Calculated properties

Compound, Space group, Functional, Remark, Result, lab value
BaTa4S6, P4/mmm, r²SCAN, -, mean atomic volume 19.9 Å^3/atom, -
HgSr₂Ge, Pm-3m, PBEsol, -, polycrystalline shear modulus in the Voigt-Reuss-Hill approximation 19.80 GPa; isotropic Young's modulus in the Voigt–Reuss–Hill (VRH) scheme 50.06 GPa; Poisson's ratio from the Hill-averaged bulk and shear moduli 0.264; polycrystalline P-wave velocity 3.091 km s⁻¹; transverse acoustic velocity vT in polycrystalline form 1.750 km s⁻¹; Debye temperature ΘD from the average sound velocity 189.0 K, -
MnP-type PdGe, Pnma, optB88-vdW, -, mean atomic volume 17.1 Å^3/atom, volume 15.75 Å³/atom (diffraction)
AgAuIn4, Amm2, PBEsol, "doubtful: the cells may differ in a second way, such as a distortion that only some of them made, so their differences needn't come from the stated change", relative energy E_rel (reference: P-6m2 ordering) -7.382 meV atom⁻¹, -